| formula | space group | system | method | result | measured |
|---|---|---|---|---|---|
| greenockite (CdS) | - | (0001) biaxial strain, ε = -0.8% | PBE | cell length a 4.167 Å; c-axis length 6.883 Å; mass density 4.636 g/cc; mean nearest-neighbor separation 2.559 Å; minimum first-shell distance around Cd 2.559 Å; longest Cd–neighbour distance in the first coordination sphere 2.569 Å | unstrained CdS (greenockite, P63mc): density = 4.824 g/cm³ (calculated from cell, X-ray cell); unstrained CdS (wurtzite, P63mc): a = 4.16, c = 6.76 Å (300 K) |
| GaAlNAs | P3m1, #156 | uniaxially strained by -1.5% along [0001] | PBE | cell length a 3.571 Å; c-axis length 5.958 Å; mass density 4.684 g/cc; mean nearest-neighbor separation 2.100 Å; minimum first-shell distance around As 2.340 Å; longest As–neighbour distance in the first coordination sphere 2.476 Å | - |
| titanium molybdenum tin selenide TiMo₂SnSe₈ | C2/m, #12 | uniaxially strained by -1% along [001] | PBE | density of electronic states g(E) within roughly 0.4 eV on either side of the Fermi level 0.498 states/eV per atom | - |
| indium gallium aluminum phosphide InGaAlP₃ | Cm, #8 | - | PBE | calculated energy gap 1.48 eV | - |
| yttrium gallium aluminum nitride Y₃Ga₂Al₃N₈ | Pm, #6 | using the In₃Ga₂Al₃N₈ cell parameters | r²SCAN | calculated lowest direct band-gap energy E_dir 2.888 eV | - |
| CsCdF₂I | Pmmm, #47 | - | PBE+D3(BJ) | electron band mass 0.36 m0 | - |
| rock-salt MgS | - | at a pressure of 2.5 GPa | PBEsol+D3(BJ)-ATM | calculated lowest direct band-gap energy E_dir 4.180 eV | - |
| NbSbO₅ | Cc, #9 | (001) biaxial strain, ε = -2.4% | PBE | average volume per atom 11.9 Å^3/atom | - |
| Ga7P4As3 | R3m | - | GFN1-xTB (tight binding) | average volume per atom 23.1 Å^3/atom | - |
| SiGe₉ | Imm2, #44 | - | PET-OMat-S (machine-learned potential) | arithmetic mean of the Voigt and Reuss shear moduli 44.31 GPa; Young's modulus (Voigt–Reuss–Hill average) 106.0 GPa | - |
| Sn2Si3Ge5 | Cm | - | PET-OMAD-S (machine-learned potential) | compression modulus 63 GPa | - |
| alpha-GaN | - | - | PBE | average volume per atom 11.9 Å^3/atom | volume = 11.52 Å³/atom (diffraction) |